As measured, Zn0.75Mg0.25S (alloy, P63mc) has a band gap of 3.95 eV (film, 300 K, optical transmission). The (11-20) facet of MgZn3S4 (magnesium zinc sulfide) (space group P3m1) (3.8 Å thick film) was studied in HSE06@PBE, where its theoretical minimum direct band gap equals 4.359 eV.